Calculations on NaLiBr2 (Pmn21) with r2SCAN meta-GGA (remark: without LO-TO splitting) yield a highest zone-center phonon of 309 cm-1.

Calculations on MgThS3 (Cmcm) with HSE06 hybrid DFT yield a volume of 21 Å³/atom.

Calculations on Rb2Na2BeP2 (R-3m) (gap: HSE06, wavelength: 589, thickness: 500) with an independent-particle absorption spectrum (r2SCAN, shifted to HSE06's gap) yield a calculated height of the onset of absorption above the band gap of 0.83 eV, a spread of the onset of absorption between polarisations of 0.46 eV, an absorption coefficient at 589 nm of 0.28 per μm and a limiting solar efficiency of a film 500 nm thick of 12.5 %.

Calculations on CeMoBO6 (P2_1/c) with r2SCAN+U yield a volume of 13 Å³/atom. Experimentally, it has a volume of 12.64 Å³/atom (173 K, diffraction).